Computed values

- AuSb8 (P-3m1, no. 164): DFT (r2SCAN) average volume per atom 30 Å3/atom
- Li2CuP (P63/mmc): r²SCAN+rVV10 average volume per atom 13 Å3/atom [expt.: volume 13.67 Å³/atom (150 K, diffraction)]